TiMoN2 (#164) | PBEsol | volume 9.6 Å³ per atom
SnGeSi4 (P3m1), -1.5% uniaxial strain along [1-100] | PBE | volume 23.1 Å³ per atom
2H-InAs | GFN1-xTB (tight binding) | volume 28.1 Å³ per atom [experimental value: InAs (F-43m): volume 27.79 Å³/atom (diffraction)]
Cu2NF (#115), under an applied pressure of 15 GPa | r2SCAN+rVV10 | volume 10.3 Å³ per atom
Sr2VSnS6 (#164), under an applied pressure of 3 GPa | PBEsol | volume 20.7 Å³ per atom
GaAlO3 (R3m) | PBEsol | volume 9.6 Å³ per atom
Hg3ZnCdSeTe4 (#8), ε_biax = +0.8% in the (010) plane | Stillinger-Weber (force field) | volume 31.7 Å³ per atom
YAl3Ga2N6 (P3m1) | r²SCAN | volume 9.7 Å³ per atom